Formula	Space group	System	Theory	Remark	Result	measured
Si2CN4	Aea2	+1% biaxial strain in the (001) plane	EV93	-	calculated bandgap energy 4.72 eV	-
Ag2SnSTe2	P3m1	-	DFT-HSE06	-	D(E) averaged from about 0.2 eV below to about 0.2 eV above E_F 0.477 states/eV per atom	-
trigonal Ti-Nb-Au compound TiNbAu	P-3m1	-	vdW-DF-cx	-	calculated bandgap energy 0.00 eV	-
monoclinic lithium cadmium aluminum telluride (LiCdAlTe3)	Cm	-	DFT-PBEsol	-	elastic Debye temperature θ_D 173.5 K	-
GaAl2N3	Imm2	at 12 GPa	WC	-	calculated E_g^dir 3.368 eV	GaAl2N3 (alloy, P63mc): band gap = 4.87 eV (film, optical transmittance and reflectance)
monoclinic LiCuGa2Se3S	Cm	-	DFT-PBEsol	-	compression modulus 57 GPa	-
rhombohedral CdAlAsSe	R3m	ε_biax = -3% in the (0001) plane, all other strains zero	B3PW91	-	calculated E_g^dir 2.440 eV	-
Ba4SbTe2Cl	I4/mmm	-	SevenNet-l3i5 (machine-learned potential)	-	lowest zone-center optical phonon frequency (negative if imaginary) -68.45 cm^-1	-
Ti4MoCu3	P4/mmm	-	BEEF-vdW	-	formation energy -0.07 eV per atom	-
tetragonal Ag-Au-Sn compound AgAuSn2	P4/mmm	-	DFT-PBEsol	-	formation energy 0.01 eV per atom	-
tetragonal lanthanum orthovanadate	I4_1/amd	-	r2SCAN+D3(BJ)	-	static dielectric constant 11.7	-
Ti2Ni3Al	P4/mmm	-	DFT-PBEsol	-	D(E) averaged from about 0.2 eV below to about 0.2 eV above E_F 1.068 states/eV per atom; elastic constant C11 167.8 GPa; elastic constant C12 173.6 GPa; elastic constant C13 163.8 GPa; elastic constant C33 215.8 GPa; elastic constant C44 74.39 GPa	-
AlCu	P6/mmm	-	AM05	-	calculated bandgap energy 0.00 eV	AlCu (C2/m): band gap = 0 eV (metallic, no gap)
tetragonal hafnium zirconium oxide (Hf3ZrO8)	P-4m2	(100) in-plane biaxial strain of -2.25%	PET-MAD-S 1.6+D3(BJ) (machine-learned potential)	-	V/N 10.7 Å³/atom	-
tetragonal MgFe2SiP	I4mm	-	DFT-PBEsol	without LO-TO splitting	highest phonon wavenumber at q = 0 (without LO–TO splitting) 465 cm^-1	-
monoclinic lithium yttrium chloride (LiYCl4)	C2/m	uniaxial ε_[010] = +2%, ε_⊥ = 0	HSE06+D3	-	lowest zone-center optical phonon frequency (negative if imaginary) 69.46 cm^-1	-
monoclinic hafnium platinum sulfide (HfPtS4)	C2/m	-	rVV10	-	V/N 21.1 Å³/atom	-
cubic nickel aluminum arsenide (NiAlAs)	F-43m	-	PET-OMat-S (machine-learned potential)	-	lowest zone-center optical phonon frequency (negative if imaginary) 192.2 cm^-1	-
tetragonal lithium gallium aluminum oxide (Li2GaAlO4)	I-4	-	DFT-PBEsol	-	lowest zone-center optical phonon frequency (negative if imaginary) 246.4 cm^-1	-
tetragonal Hf-Ti-Zn compound HfTi3Zn2	P4mm	-	DFT-r2SCAN	-	formation energy -0.18 eV per atom	-
orthorhombic potassium lithium oxide (KLiO)	Cmce	[100]–[010] shear strain: +2.25%	GW (G0W0@PBEsol)	-	calculated bandgap energy 4.60 eV	-
monoclinic yttrium silver lead sulfide (YAgPb2S4)	P2/m	-	DFT-HSE06	-	calculated bandgap energy 1.70 eV	-
KS8	I-4m2	-	r2SCAN+D4	-	formation energy -0.23 eV per atom	-
tetragonal Ba-Pt-In compound BaPt2In2	I4/mmm	-	DFT-PBEsol	-	V/N 23.6 Å³/atom	-
orthorhombic strontium titanium oxide	Imma	-	mBEEF	-	V/N 12.0 Å³/atom	SrTiO3 (Pm-3m): volume = 11.91 Å³/atom (diffraction)
hexagonal rubidium thallium sulfide (RbTlS2)	P-6m2	-	PET-OMat-S (machine-learned potential)	-	compression modulus 16 GPa	-
Ba3NiO4	R-3c	-2.4% uniaxial strain along [11-20]	DFT-PBEsol	-	V/N 17.7 Å³/atom	-
tetragonal Sc-Nb-Mn compound ScNbMn2	P4/mmm	-	PBEsol+DMFT	-	largest long-lived d-shell local moment in the paramagnetic state 1.819 Bohr magnetons; instantaneous d-shell moment (maximum over sites) 2.636 Bohr magnetons; effective mass enhancement 3.075	-
rhombohedral lithium radium antimonide (Li4RaSb2)	R-3m	(0001) in-plane biaxial strain of -1%	DFT-HSE06	-	lowest zone-center optical phonon frequency (negative if imaginary) 60.47 cm^-1	-
orthorhombic K5H4Cl	Immm	-	r2SCAN+D4	doubtful: it includes the strain energy of another functional's geometry	formation energy -0.69 eV per atom	-
monoclinic rubidium calcium cadmium oxide (Rb2CaCd2O4)	C2/m	-	DFT-HSE06	-	calculated bandgap energy 2.54 eV	-
orthorhombic In2Ga3N2As3	Imm2	-	DFT-PBEsol	-	lowest zone-center optical phonon frequency (negative if imaginary) 44.51 cm^-1	-